Computed values

barium pyrophosphate (C2/m, No. 12) / PBEsol / V/N: 16.5 Å³ per atom [lab value: Ba2P2O7 (Pnma): volume 16.36 Å³/atom (296 K, diffraction)]
AgY2 (P4/mmm, No. 123) / MS-B86bl / E_form: -0.25 eV atom⁻¹
La2HfZrO7 (Cm, No. 8) / r²SCAN / average electron effective mass: 0.54 mₑ
Ta2V2GeSi (P4mm) / HSE06 (remark: without LO-TO splitting) / highest Γ-point phonon frequency: 433 cm⁻¹